Computed values

At the r2SCAN level, Fe7Ni2 (No. 164) shows a formation energy of -0.04 eV/atom.

According to MACE-MPA-0 (machine-learned potential), RbTl3La2In2O8 (No. 12) has a formation energy of -1.87 eV/atom.

At the r2SCAN level, Ti3Rh2Pd (No. 123) shows a formation energy of -0.71 eV/atom.

At the MACE-MPA-0 (machine-learned potential) level, Cd3HgMg2O6 (No. 1) shows a formation energy of -1.55 eV/atom.

According to r2SCAN, Ag2Te2Se (No. 12) has a formation energy of -0.01 eV/atom.

At the LAK level, Tl3AgH4 (No. 44) (remark: doubtful: it includes the strain energy of another functional's geometry) shows a formation energy of 0.23 eV/atom.

According to MACE-MPA-0 (machine-learned potential), KAlC2O6 (No. 148) has a formation energy of -2.11 eV/atom.

At the WC level, Hf2CN4 (No. 164) (remark: doubtful: it includes the strain energy of another functional's geometry) shows a formation energy of -1.17 eV/atom.

According to HSE06, Ni2Al5 (No. 15) (remark: doubtful: it includes the strain energy of another functional's geometry) has a formation energy of -0.47 eV/atom.

According to HSE06+D3(BJ), a 2D sheet of HfTaSe2Te2 (No. 8) (1 layer thick) (remark: doubtful: it includes the strain energy of another functional's geometry) has a formation energy of -0.70 eV/atom.

According to r²SCAN-L, Hg2SiS4 (I-42m) (remark: doubtful: it includes the strain energy of another functional's geometry) has a formation energy of -0.41 eV/atom.

At the r2SCAN level, Rh2NiAl3 (P4/mmm) shows a formation energy of -0.99 eV/atom.

According to PBEsol+D3, α-quartz germanium dioxide (remark: doubtful: it includes the strain energy of another functional's geometry) has a formation energy of -1.65 eV/atom. When it is measured, the formation enthalpy is -550 kJ/mol (298 K, thermochemical tables).

According to SOGGA, IrRhZn4Si2 (No. 187) (remark: doubtful: it includes the strain energy of another functional's geometry) has a formation energy of -0.44 eV/atom.

According to PBEsol+D3(BJ), Au3In3S3TeSe2 (No. 8) (remark: doubtful: it includes the strain energy of another functional's geometry) has a formation energy of -0.16 eV/atom.

At the r²SCAN+rVV10 level, ScNiPt3Au (R3m) shows a formation energy of -0.62 eV/atom.

According to SCAN+rVV10, In6AlP2As5 (No. 160) (remark: doubtful: it includes the strain energy of another functional's geometry) has a formation energy of -0.33 eV/atom.

According to PBEsol, V9Te2Se6 (No. 1) has a formation energy of -0.61 eV/atom.

At the r2SCAN level, HfZr5C4 (C2/m) shows a formation energy of -0.89 eV/atom.

At the r2SCAN level, Mg3Zn5CdSe9 (No. 157) shows a formation energy of -1.03 eV/atom.

At the mBEEF level, Fe11Co (No. 187) (remark: doubtful: a missing or small moment may come from starting with too little spin, or none) shows a formation energy of 0.49 eV/atom.

According to r²SCAN+D3(BJ), Sn2TiS4Se2 (No. 12) has a formation energy of -0.80 eV/atom.

According to PBEsol, Nb3VCr2Co2 (No. 107) has a formation energy of -0.03 eV/atom.

According to SevenNet-l3i5 (machine-learned potential), TaNbW6 (No. 44) has a formation energy of -0.08 eV/atom.